Calculated properties

Formula  Symmetry  System  expt.  Method  Remark  Result
SnO2  P3221  -  SnO2 (P42/mnm): volume = 11.91 Å³/atom (diffraction)  RPBE  -  volume 19.8 Å³/atom
NbVN$_2$ (niobium vanadium nitride)  Pmm2  -  -  DFT-r2SCAN  -  density of states within about 0.2 eV of the Fermi level 0.107 states/eV per atom
V$_2$S$_3$Se  -  2D slab  -  DFT-PBEsol  -  density of states within about 0.2 eV of the Fermi level 0.534 states/eV per atom; spin polarisation near the Fermi level -10.55 %; largest spin moment on one atom 0.712 μB
In$_2$PAs  P-4m2  at a pressure of 2 GPa  -  DFT-HSE06  -  theoretical band gap 1.14 eV
MgZn$_3$O$_4$ (magnesium zinc oxide)  P3m1  -1.5% (0001) biaxial strain  -  DFT-PBE  -  lattice constant a 3.243 Å; lattice constant c 21.34 Å; density 4.861 g/cm³; mean distance to the nearest neighbour 1.987 Å; shortest distance from O to its first shell of neighbours 1.970 Å; longest distance from O to its first shell of neighbours 2.006 Å
high tridymite (SiO$_2$)  -  at a pressure of 6 GPa  SiO2 (P63/mmc) at ambient pressure: volume = 15.23 Å³/atom (diffraction)  DFT-PBE  -  volume 16.7 Å³/atom
chalcopyrite ZnGeAs2  I-42d  +0.5% uniaxial strain along [001]  unstrained ZnGeAs2 (I-42d): band gap = 1.15 eV  DFT (LDA)  doubtful: the gap is so narrow that the bands may be crossed or inverted  theoretical smallest direct gap 0.128 eV
HfGeO$_4$  Cmmm  -1.5% (001) biaxial strain  unstrained HfGeO4 (I41/a): volume = 10.34 Å³/atom (diffraction)  DFT-PBE  -  volume 11.2 Å³/atom
AuSn$_2$Sb$_2$ (gold tin antimonide)  C2/c  -  -  AM05  -  density of states within about 0.2 eV of the Fermi level 0.410 states/eV per atom
PbCaHf$_2$O$_6$ (lead calcium hafnium oxide)  P4/mmm  -  -  DFT-r2SCAN  doubtful  lattice constant c 8.217 Å
InGaSe$_2$ (indium gallium selenide)  P6$_3$mc  -  -  PBE+D3(BJ)  -  electron effective mass 0.08 m_e
PbRuO$_3$ (lead ruthenium oxide)  Pm-3m  -  -  DFT-HSE06  -  largest spin moment on one atom 1.092 μB
PdSi₆Sr₂Zn  Cm  -  -  revPBE  -  volume 19.6 Å³/atom
GeSi2N4  P21/m  -0.5% biaxial strain in the (100) plane  -  PET-OMat-S (machine-learned potential)  -  volume 11.2 Å³/atom
zinc-blende ZnS  F-43m  +2.4% (001) biaxial strain  unstrained ZnS (sphalerite, F-43m): electronic permittivity = 5.2; unstrained ZnS (zincblende, F-43m): refractive index = 2.4 (300 K)  DFT-PBE  -  lowest optical phonon at the zone centre (negative if imaginary) 248.5 cm⁻¹; mean electronic relative permittivity 5.962; long-wavelength refractive index (mean over directions) 2.442
TiVO4  P-421m  -3% uniaxial strain along [001]  -  DFT-PBEsol  -  lattice constant a 4.603 Å; lattice constant c 5.591 Å; density 4.565 g/cm³; mean distance to the nearest neighbour 1.883 Å; shortest distance from V to its first shell of neighbours 1.865 Å; longest distance from V to its first shell of neighbours 1.944 Å